Formula & Symmetry & Case & lab value & Functional & Theoretical lowest direct band-gap energy E_dir [eV] \\
\hline
brookite TiO2 & - & under +1.8% shear between [010] and [001] & unstrained TiO2 (brookite, Pbca): band gap = 3.0 eV & WC & 2.255 \\
SnWO5 & Cm & - & - & r2SCAN meta-GGA & 2.580 \\
Al7As3Sb4 & Cm & - & - & DFT-LDA & 1.072 \\
BiAsSe2Te & - & sheet & - & HSE06@PBE & 1.645 \\
Hf2ZrSe6 & - & sheet, +3% biaxial strain in its plane & - & PBE0@PBE & 3.065 \\
HgCdSeTe & Pmm2 & -3% (010) biaxial strain & - & HSE06 hybrid DFT & 0.493 \\
Y3GaN4 & P3m1 & - & - & HSE06 hybrid DFT & 2.181 \\
MgGeBr6 & - & free-standing 2D crystal & - & HSE06@PBE & 2.765 \\
Sn2Zr2SSe7 & P3m1 & - & - & HSEsol & 1.435 \\
rhombohedral BaTiO3 & R3m & uniaxial strain ε = +3% along [0001] & unstrained BaTiO3 (tetragonal, P4mm): smallest direct gap = 3.05 eV (single crystal, 298 K, from k^2 extrapolation, optical absorption edge) & HSEsol & 4.236 \\
InGa3B4O12 & R32 & - & - & DFT-LDA & 2.382 \\
MgFBr & P6_3/mmc & uniaxial strain ∥ [1-100]: +2.4%, transverse dimensions constant & - & HSE06 hybrid DFT & 5.053 \\
Sb2Te2S & - & free-standing 2D crystal & - & HSEsol & 1.298 \\
InGaC3N6 & R3c & - & - & HSE06@PBE & 3.177 \\
InB7N8 & Cmm2 & - & - & r²SCAN+rVV10 & 3.080 \\
β-AgI & P63mc & - & band gap = 2.8 eV (wurtzite, 300 K) & HSEsol & 2.377 \\
ZrPtSi & F-43m & - & - & GW (G₀W₀@PBE) & 2.508 \\
α-PbO2-type GeO2 & Pbcn & - & GeO2 (rutile, P42/mnm): optical gap = 5.35 eV (direct-allowed transition) & HSE06@PBE & 3.124 \\
Al4TeSeS2 & P3m1 & uniaxial strain ε = +1.5% along [1-100] & - & HSE06+D3(BJ) & 1.813 \\
Mg3Zn2O5 & I4/mmm & at a pressure of 5 GPa & - & DFT (PBE) & 3.078 \\
rock-salt MgSe & Fm-3m & +0.75% uniaxial strain along [110] & unstrained MgSe (zinc blende, F-43m): band gap = 4.05 eV (300 K) & HSE06@PBE & 3.288 \\
zinc-blende GaAs & F-43m & - & band gap = 1.42 eV (zincblende, 298 K) & HSE06@PBE & 0.866 \\
MgGeN2 & R3m & -1% (0001) biaxial strain & MgGeN2 (Pna21): band gap = 4.28 eV (film, optical transmittance) & GW (G₀W₀@PBE) & 1.229 \\
ScAl3O6 & R3 & with the lattice vectors of GaAl3O6 & - & DFT (PBEsol) & 5.441 \\
InAlSb2 & P-4m2 & -0.75% biaxial strain in the (001) plane & - & HSE06 hybrid DFT & 1.407 \\
Ba2AlTaO6 & P4/mmm & -2% biaxial strain in the (100) plane & - & HSE06@PBE & 2.999 \\
Al2AsP & P3m1 & +3% (10-10) biaxial strain & - & GW (G₀W₀@PBE) & 2.263 \\
Ba2SrSn3O9 & P2/m & with the lattice vectors of Ba2SrTi3O9 & - & r2SCAN meta-GGA & 3.614 \\
Ta2O5 & Pbam & - & Ta2O5 (Amm2): band gap = 4.0 eV (powder, diffuse reflectance) & DFT-LDA & 3.022 \\
BaZrSe3 & Pnma & - & - & rVV10 & 0.340 \\
Ga6Al2TeSe7 & P3m1 & +0.5% (10-10) biaxial strain & - & r²SCAN+D3(BJ) & 1.005 \\
In2PAs & P-4m2 & - & - & revPBE & 0.224 \\